Calculated properties

1. orthorhombic Cu₂Y [Imma, No. 74]: LAK isotropic shear modulus 16.8 GPa, effective isotropic Young modulus Y 47.1 GPa, Poisson's ratio (polycrystalline average) 0.399, elastic constant C11 117 GPa, elastic constant C12 56.7 GPa, elastic constant C13 82.0 GPa
2. pyromorphite (lead chloride phosphate): r2SCAN+D4 theoretical E_gap 3.79 eV
3. chalcopyrite ZnSnP2 [I-42d]: PBE+D3 (remark: of the electrons alone, at long wavelengths) optical index n 3.48, double refraction 0.00187
4. LuIr2 [Fd-3m]: HSE06 volume per atom 17.3 A^3/atom [measured: volume 17.25 Å³/atom (diffraction)]